crystal, symmetry, system, method, remark, result, experimental value
PtNi2Si3, P4/mmm, -, r²SCAN, without LO-TO splitting, highest optical phonon frequency at Γ 346 1/cm, -
NbSiAs, P4/nmm, under biaxial strain of -3% in the (110) plane, r²SCAN, -, total EPC strength λ 0.181; electron mean free path λ (300 K) 13.86 nm, -
LiBa2TiO6, Fm-3m, -, GGA-PBEsol, -, spin polarization near the Fermi level -99.09 %; arithmetic mean of the Voigt and Reuss shear moduli 24.90 GPa; aggregate Young's modulus Y (VRH) 68.27 GPa; second-order elastic constant C11 121.9 GPa; second-order elastic constant C12 71.60 GPa; second-order elastic constant C44 24.72 GPa, -
Ta2V3, Fmmm, at 12 gigapascals, rev-vdW-DF2, -, atomic volume 14.4 Å³/atom, -
ZrTaZn, Imma, -, r²SCAN, -, heat of formation -0.08 eV atom⁻¹, -
Li4CuNBrCl, Imm2, +0.5% biaxial strain in the (010) plane, r²SCAN, -, E_strain 0.296 meV per atom; mean biaxial stress (tension positive) 0.572 GPa, -
SnSeS4, P2/m, -, AFQMC, -, atomization energy per atom 3.055 eV atom⁻¹, -
YGaH6, R-3m, -, rVV10, -, D(E) averaged from about 0.2 eV below to about 0.2 eV above E_F 0.083 states/eV per atom, -
ordered Mg0.5Hg0.25Zn0.25Te, I-42m, -, r²SCAN, -, static dielectric constant ε_0 11.0, -
KLi2VSe4, I-42m, -, GGA-PBEsol, doubtful, static dielectric constant ε_0 12.5, -
MnO, P42/mmc, -, r²SCAN, not the ground state, atomic volume 11.8 Å³/atom, MnO (Fm-3m): volume 11.02 Å³/atom (diffraction)
Mg4Zn2S3Se3, P3m1, -, GGA-PBEsol, without LO-TO splitting, highest optical phonon frequency at Γ 380 1/cm, -
TiNbNi2Zn2, P-3m1, -, HSE, -, bulk modulus K 159 GPa, -
InAl2NAs2, Cm, -, HISS, doubtful, calculated energy band gap 0.32 eV, -
ThNF, R-3m, under biaxial strain of +1.5% in the (0001) plane, GGA-PBEsol, -, E_strain 5.916 meV per atom; mean biaxial stress (tension positive) 4.019 GPa, -
HfSn2S2Se4, P3m1, -, rVV10, -, bulk modulus K 35 GPa, -
AgHg2LuSe2S2, Cm, -, GGA-PBEsol, doubtful: the gap is so narrow that the bands may be crossed or inverted, calculated minimum vertical band gap 0.171 eV, -
SrPb5S6, C2/m, at 1.5 gigapascals, HSE, -, lowest q = 0 optical phonon frequency ν_opt (minus sign if imaginary) 48.77 1/cm, -
Al4N3As, Pmm2, -, LDA, -, D(E) averaged from about 0.2 eV below to about 0.2 eV above E_F 0.099 states/eV per atom, -
WP2, C2/m, -1.5% biaxial strain in the (100) plane, GGA-PBEsol, -, lowest q = 0 optical phonon frequency ν_opt (minus sign if imaginary) 138.4 1/cm, -
EuMn2Bi2, P-3m1, -, SOGGA, not the ground state, heat of formation 0.10 eV atom⁻¹, -
Ti5In3, Cmmm, -, GGA-PBEsol, -, atomic volume 18.0 Å³/atom, -
KMg4Bi3, P4/mmm, -, GGA-PBEsol, without LO-TO splitting, highest optical phonon frequency at Γ 257 1/cm, -
InSnSb, P63mc, +2.4% uniaxial strain along [0001], HSE, -, calculated energy band gap 0.00 eV, -